Computed values

| crystal | symmetry | method | remark | result | expt. |
|---|---|---|---|---|---|
| Mg15Si | P-6m2, No. 187 | DFT (r2SCAN) | - | Re εr at 633 nm wavelength -32; ε2 at 633 nm 15 | - |
| Ru5CuSi4 | P4/mmm | DFT (r2SCAN) | - | reflectivity for light of wavelength 450 nm 41 %; reflectivity for light of wavelength 550 nm 42 %; reflectivity for light of wavelength 633 nm 49 %; reflectivity for light of wavelength 650 nm 50 % | - |
| Y2TeSeS | C2/m, No. 12 | r²SCAN+rVV10 | - | volume per atom 28.8 Å^3/atom | - |
| Sc5Ge3 | I4/mcm, No. 140 | DFT (r2SCAN) | - | N_3d(EF) of Sc in states/(eV·Sc atom) 0.95; N_4s(EF) of Ge in states/(eV·Ge atom) 0.006; N_4p(EF) of Ge in states/(eV·Ge atom) 0.10 | - |
| AuYCaSi3 | Fmmm, No. 69 | DFT (r2SCAN) | - | g(EF) 0.37 per eV per atom | - |
| V2NiCu | P4/mmm | DFT (r2SCAN) | - | N_3d(EF) of V in states/(eV·V atom) 1.11; N_3d(EF) of Ni in states/(eV·Ni atom) 0.54; N_3d(EF) of Cu in states/(eV·Cu atom) 0.20 | - |
| Re3Cs5S7 | Cm, No. 8 | r²SCAN+rVV10 | - | volume per atom 30.5 Å^3/atom | - |
| Ga2CrSb2 | Ibam, No. 72 | DFT (r2SCAN) | - | magnetization M 0.00 Bohr magnetons per atom | - |
| MnLaBa2Se5 | Cmc21, No. 36 | r²SCAN+rVV10 | - | elastic constant C44 12.5 GPa; elastic constant C55 30.4 GPa; elastic constant C66 22.3 GPa | - |
| NaB3O5 (sodium triborate) | Pna21, No. 33 | DFT (r2SCAN) | - | volume per atom 9.7 Å^3/atom | NaB3O5 (P21/c): volume = 11.12 Å³/atom (diffraction) |
| KGaF4 (potassium tetrafluorogallate) | Cmcm, No. 63 | DFT (r2SCAN) | - | average Bader volume per K atom 19.1 Å³; average Bader volume per Ga atom 6.5 Å³; average Bader volume per F atom 14.9 Å³ | - |
| Mo3Ba4O10 | C2/m, No. 12 | r²SCAN+U | - | elastic constant C44 58.4 GPa; elastic constant C55 81.5 GPa; elastic constant C66 61.0 GPa; elastic constant C15 -22.4 GPa; elastic constant C25 -1.9 GPa; elastic constant C35 -11.9 GPa | - |
| TaCoRh2 | P4/mmm | DFT (r2SCAN) | - | shortest Co–Rh distance 2.68 angstrom; shortest Ta–Rh distance 2.68 angstrom | - |
| PdCoZr4 | P4/mcc, No. 124 | DFT (r2SCAN) | - | bulk modulus B0 125 GPa | - |
| Pt2CoSc4 | R-3m, No. 166 | DFT (r2SCAN) | - | average QTAIM charge of Sc 1.56 e; average QTAIM charge of Co -0.96 e; average QTAIM charge of Pt -2.63 e | - |
| SrP2O6 (strontium metaphosphate) | P-1, No. 2 | hybrid DFT (HSE06) | - | calculated energy band gap 7.21 eV | SrP2O6 (amorphous): optical gap = 6.8 eV (metaphosphate glass, thin sample, edge at 180 nm, VUV transmission edge) |
| C9H6N3O7Tb | P-1, No. 2 | hybrid DFT (HSE06) | 4f levels left out | calculated minimum direct band gap 3.27 eV | - |
| HgNa6Cl8 | Fm-3m, No. 225 | r²SCAN shifted to the HSE06 gap | - | E_onset (direct absorption, α = 10/μm) 5.29 eV; direct contribution to the absorption coefficient at 589 nm 0.00 per μm; limiting efficiency of a 0.5-micrometre-thick solar cell based on the direct absorption spectrum 0.0 % | - |
| Zn(HSeO3)2·2H2O | P21/c | r²SCAN+rVV10 | - | average Bader volume per Zn atom 8.8 Å³; average Bader volume per H atom 1.7 Å³; average Bader volume per Se atom 15.2 Å³; average Bader volume per O atom 15.4 Å³ | - |
| YSe (yttrium monoselenide) | P-6m2, No. 187 | DFT (r2SCAN) | - | heat of formation -1.97 eV/atom | - |
| Tl2Ra3O6 | I4/mmm | DFT (r2SCAN) | - | average QTAIM charge of Tl 1.42 e; average QTAIM charge of Ra 1.60 e; average QTAIM charge of O -1.27 e | - |
| Mg2TiSn | P4/mmm | DFT (r2SCAN) | - | plasma energy 2.49 eV; r.m.s. Fermi speed 4.27 ×10⁵ m/s; product of electrical resistivity ρ and carrier mean free path λ 36.3 ×10⁻¹⁶ Ω m²; ωp,min 1.99 eV; plasma frequency along the direction where it is highest 2.71 eV; resistivity scaling figure of merit ρλ for the best axis 30.2 ×10⁻¹⁶ Ω m² | - |
| MoCu5 | P4/mmm | DFT (r2SCAN) | - | volume per atom 12.2 Å^3/atom | - |
| Ba3VO6 | Cmc21 | DFT (r2SCAN) | - | n(Ba 5p) per atom summed over filled states 5.9; DOS-weighted average of E − E_VBM over occupied Ba 5p states -10.55 eV; n(V 3d) per atom summed over filled states 3.0; DOS-weighted average of E − E_VBM over occupied V 3d states -3.55 eV; n(O 2p) per atom summed over filled states 5.1; DOS-weighted average of E − E_VBM over occupied O 2p states -2.01 eV | - |
| Pu2RbSbS8 | Cm, No. 8 | r²SCAN+rVV10 | - | formation energy relative to the convex hull 0.0 meV atom⁻¹; crystal binding energy relative to isolated atoms 4.21 eV/atom; density 5.22 g/cc; formation energy per atom including spin-orbit coupling -1.252 eV/atom | - |
| LaCuPO | P4/nmm | DFT (r2SCAN) | - | average Bader volume per La atom 19.2 Å³; average Bader volume per Cu atom 12.9 Å³; average Bader volume per P atom 23.0 Å³; average Bader volume per O atom 13.1 Å³ | - |
| SrPb2B2O6 | P-3, No. 147 | hybrid DFT (HSE06) | - | calculated minimum direct band gap 4.52 eV; calculated band-gap energy (incl. SOC) 4.31 eV; calculated direct gap Eg,dir with spin-orbit coupling included 4.47 eV | - |
| GaAgCa4 | C2/c, No. 15 | DFT (r2SCAN) | - | imaginary part of the interband dielectric function at 0.5 eV 72; imaginary part of the interband dielectric function at 0.75 eV 47; imaginary part of the interband dielectric function at 1 eV 32; imaginary part of the interband dielectric function at 1.25 eV 23; imaginary part of the interband dielectric function at 1.5 eV 17; imaginary part of the interband dielectric function at 2 eV 9.2 | - |
| ScSrCsBr6 | P-31c, No. 163 | r²SCAN+rVV10 | - | ab-plane effective electron mass 31 mₑ; c-axis electron effective mass 36 mₑ | - |
| CoSb2-type iridium pernitride | - | r²SCAN + SOC | - | VB spin splitting 0.00 meV; valence-band spin-splitting coefficient α 0.00 eV Å; spin splitting ΔCB 0.00 meV; conduction-band spin-splitting coefficient α 0.00 eV Å | - |
| Al3PdLa | I-4m2, No. 119 | DFT (r2SCAN) | - | volume per atom 20.4 Å^3/atom | - |
| C9H7NO2 | P21 | r²SCAN+rVV10 | - | shortest C–H distance 1.08 angstrom; shortest C–O distance 1.22 angstrom; C–C nearest-neighbor distance 1.38 angstrom; shortest C–N distance 1.39 angstrom | - |